GGA-PBE gives zinc-blende Sn0.5Ge0.5 a volume of 30.0 Å³/atom. MACE-MPA-0 (machine-learned potential) gives Pb3GeSi8 (Cm) a volume of 25.0 Å³/atom. GGA-PBEsol predicts that RbAlF4 (P4/mbm) has a volume of 13.9 Å³/atom. In experiments on RbAlF4 (P4/mbm), the volume is 13.74 Å³/atom (diffraction). SevenNet-l3i5 (machine-learned potential) predicts that ordered Hf0.75Ti0.25N (Cm) has a volume of 11.3 Å³/atom.